Computed values

When Al₁₁Ta₂Ti₃ (P4mm) (+1.2% uniaxial deformation along [100]) is calculated with PBEsol, the V/N is 15.7 Å3/atom.
When VZrSi (P4/nmm) is calculated with PET-OMAD-S (machine-learned potential), the V/N is 15.9 Å3/atom. As measured, VZrSi (P4/nmm) has a volume of 16.41 Å³/atom (diffraction).